Calculated properties

Bi1 Cd1 Cl6 Cs1 in P312 was studied in r²SCAN, where its ΔE_f equals -1.52 eV per atom. Within GGA-PBEsol, As2 B1 Ga1 In2 Sb2 in Pmm2 (on the lattice of In2GaBSb2P2) is found to have a lowest zone-center optical phonon frequency (negative if imaginary) of 19.71 cm⁻¹. Ge3 Hg4 Se4 Si1 in Cm was studied in GGA-PBEsol, where its ΔE_f equals -0.08 eV per atom. Within r²SCAN, Ba1 Sr2 Te4 Zn1 in P2/m is found to have a ΔE_f of -1.46 eV per atom. Within rev-vdW-DF2, Al1 As1 S1 Si1 in P3m1 is found to have a ΔE_f of -0.53 eV per atom. lanthanum trialuminide in Pmmn was studied in WC, where its electronic DOS in a window of about ±0.2 eV centered on the Fermi energy equals 0.360 states/eV per atom. Within PET-OMat-S (machine-learned potential), Au2 Cs2 Se5 Te1 in C2 is found to have a highest Γ-point phonon frequency of the simulation cell of 230.0 cm⁻¹ and a ΔH_mix relative to CsAuSe3 (C2/c) and CsAuTe3 (C2/c) of -7.67 meV atom⁻¹. CdI2-type vanadium diiodide in P-3m1 (+3% uniaxial strain along [1-100], other dimensions held) was studied in HSE06+D3, where its net magnetic moment μ equals 1.00 μB per atom. Bi1 Br6 Cs1 Mg1 in P312 was studied in SOGGA, where its ΔE_f equals -1.37 eV per atom. Cu1 Ta3 Zn2 in P4/mmm was studied in GGA-PBEsol (remark: without LO-TO splitting), where its highest optical phonon frequency at Γ equals 234 cm⁻¹. Ba2 O8 Sn3 in C2/m (+0.75% biaxial strain in the (001) plane) was studied in HISS (remark: without LO-TO splitting), where its highest optical phonon frequency at Γ equals 661 cm⁻¹. Hg1 Mg3 S4 in P-43m was studied in r²SCAN, where its reciprocal of the direction-averaged inverse hole effective mass equals 0.586 m₀. Within PBEsol+DMFT, CaCuO2 in P4/mmm (-0.8% biaxial strain in the (110) plane) is found to have a max. long-lived d moment (PM state) of 0.234 Bohr magnetons, a maximum equal-time d-shell moment of 0.791 Bohr magnetons and a quasiparticle mass renormalisation of 2.069. Within B1WC, Hf3S5Se in Cm is found to have a theoretical min. direct gap of 1.839 eV. As measured, Hf3S5Se (alloy, P-3m1) has a band gap of 1.73 eV (300 K, optical absorption edge). YHf2N3 in P-3m1 (+1% uniaxial strain along [0001]) was studied in SevenNet-0 (machine-learned potential), where its strain energy E_s equals 0.842 meV atom⁻¹ and its uniaxial normal stress (compression negative) equals 2.183 GPa. CaIrO3-type magnesium metagermanate (-1% biaxial strain in the (010) plane) was studied in GGA-PBEsol, where its strain energy E_s equals 2.653 meV atom⁻¹ and its avg. in-plane stress (+ = tension) equals -4.720 GPa. Within GGA-PBEsol, Hf2 N4 Nb3 in P-3m1 is found to have an electronic DOS in a window of about ±0.2 eV centered on the Fermi energy of 0.353 states/eV per atom. Within TM, Zn4S2SeTe in C2/m (remark: doubtful: it includes the strain energy of another functional's geometry) is found to have a ΔE_f of -0.39 eV per atom. LiLu2RuO6 in P21/c (-0.8% uniaxial strain along [010]) was studied in r²SCAN, where its atomic volume equals 10.9 A^3/atom. Cu2 O2 Sc1 Se2 Y1 in P4mm was studied in SevenNet-0+D3(BJ) (machine-learned potential), where its atomic volume equals 15.1 A^3/atom. HfBi2 in P4/nmm was studied in r²SCAN, where its atomic volume equals 27.0 A^3/atom. TaAgGa2 in P4/mmm was studied in optB86b-vdW, where its atomic volume equals 16.1 A^3/atom. Within r²SCAN+SOC, RuO2 in P42/mnm (-0.75% biaxial strain in the (001) plane) is found to have a theoretical band gap of 0.00 eV. As measured, unstrained RuO2 (rutile, P42/mnm) has a band gap of 0 eV (metallic, no gap). Within PET-OMAD-S (machine-learned potential), L11 PtCu in R-3m (+4.5% biaxial strain in the (11-20) plane) is found to have a lowest zone-center optical phonon frequency (negative if imaginary) of 86.22 cm⁻¹. Within PET-OMat-S (machine-learned potential), Cu1 Ga2 Rh1 in I-4m2 (on the lattice of CoCuGa2) (remark: without LO-TO splitting) is found to have a highest optical phonon frequency at Γ of 247 cm⁻¹. Within SG4, Al1 Ga1 Ir2 in P4/mmm is found to have a lowest zone-center optical phonon frequency (negative if imaginary) of 94.15 cm⁻¹. Within TM, Al1 Cu1 in P6/mmm (+2.4% uniaxial strain along [1-100], other dimensions held) (remark: doubtful) is found to have a strain energy E_s of 2.423 meV atom⁻¹. Al2 Ga2 In1 P5 in R3m was studied in GGA-PBEsol (remark: doubtful), where its average high-frequency dielectric constant equals 9.741, its lattice thermal conductivity at 300 K, averaged over x, y and z equals 30.31 W/(m·K), its κ_L (⊥ c, 300 K) equals 37.53 W/(m·K), its c-axis lattice thermal conductivity at 300 K equals 15.85 W/(m·K), its direction-averaged lattice contribution to the thermal conductivity at 300 K with every element isotopically pure equals 31.10 W/(m·K) and its direction-averaged n(0) equals 3.121. Within LDA, B1 Ni1 Rh2 Sc1 in P4/mmm is found to have an atomic volume of 12.5 A^3/atom. N6 Zn1 in C2 was studied in PET-OMat-S (machine-learned potential) (remark: without LO-TO splitting), where its highest optical phonon frequency at Γ equals 2314 cm⁻¹. Ca1 Hg1 P2 Sr1 in Cmc2_1 was studied in EV93, where its electron band mass equals 0.22 m₀. Ag2 Fe1 Pd3 in P4/mmm was studied in r²SCAN, where its electronic DOS in a window of about ±0.2 eV centered on the Fermi energy equals 0.445 states/eV per atom, its near-E_F spin polarization equals -40.95 % and its highest spin magnetic moment among all atomic sites equals 3.463 Bohr magnetons.